Calculated properties

Al4P2AsSb (Pmm2, #25), -1% [010] uniaxial strain; GFN1-xTB (tight binding) (remark: without LO-TO splitting); maximum zone-center phonon frequency (no LO-TO splitting): 416 cm-1
Ag4Au (R-3m, #166); PET-OMAD-S (machine-learned potential) (remark: without LO-TO splitting); maximum zone-center phonon frequency (no LO-TO splitting): 172 cm-1
SiGe (P-3m1, #164); Tersoff (force field) (remark: without LO-TO splitting); maximum zone-center phonon frequency (no LO-TO splitting): 506 cm-1; vs measured: Si0.5Ge0.5 (diamond-type random alloy, Fd-3m): highest zone-centre phonon 490 cm⁻¹ (film, 300 K, Raman scattering)
CoScLiH5 (P4/nmm, #129), +3% (001) biaxial strain, out-of-plane dimension fixed; PET-OMat-S (machine-learned potential) (remark: without LO-TO splitting); maximum zone-center phonon frequency (no LO-TO splitting): 1736 cm-1
GaIn2P3 (Imm2, #44), +1.6% [010] uniaxial strain; DFT (PBEsol) (remark: without LO-TO splitting); maximum zone-center phonon frequency (no LO-TO splitting): 354 cm-1
SnTiPbSrO6 (Pmm2, #25), at the lattice parameters of BaSrTiSnO6; DFT-LDA (remark: without LO-TO splitting); maximum zone-center phonon frequency (no LO-TO splitting): 776 cm-1
Nb2ZrHfSi8 (Imm2, #44); MACE-MPA-0 (machine-learned potential) (remark: without LO-TO splitting); maximum zone-center phonon frequency (no LO-TO splitting): 397 cm-1
GaIn3Se3S (P3m1, #156), -1.2% (0001) biaxial strain; PET-OMat-S+D3(BJ) (machine-learned potential) (remark: without LO-TO splitting); maximum zone-center phonon frequency (no LO-TO splitting): 285 cm-1
Al2GaAsSb2 (Imm2, #44), at a pressure of 4.5 GPa; r2SCAN meta-GGA (remark: without LO-TO splitting); maximum zone-center phonon frequency (no LO-TO splitting): 383 cm-1
Zn2SSe (P63mc); PET-OMat-S (machine-learned potential) (remark: without LO-TO splitting); maximum zone-center phonon frequency (no LO-TO splitting): 316 cm-1
GaInCdTe4 (P222, #16); DFT (PBEsol) (remark: without LO-TO splitting); maximum zone-center phonon frequency (no LO-TO splitting): 208 cm-1
NbSiC2 (P6_3mc, #186); PET-OMat-S (machine-learned potential) (remark: without LO-TO splitting); maximum zone-center phonon frequency (no LO-TO splitting): 695 cm-1
KH2PO3Te (Cm, #8); DFT (PBEsol) (remark: without LO-TO splitting); maximum zone-center phonon frequency (no LO-TO splitting): 2277 cm-1
Mg2TiGeO6 (R3); MACE-MPA-0 (machine-learned potential) (remark: without LO-TO splitting); maximum zone-center phonon frequency (no LO-TO splitting): 670 cm-1
Ni4Lu3YSb4 (P-43m, #215), at a pressure of 12 GPa; r2SCAN meta-GGA (remark: without LO-TO splitting); maximum zone-center phonon frequency (no LO-TO splitting): 255 cm-1
NbTaAg2O6 (P4/m, #83); DFT (PBE) (remark: without LO-TO splitting); maximum zone-center phonon frequency (no LO-TO splitting): 823 cm-1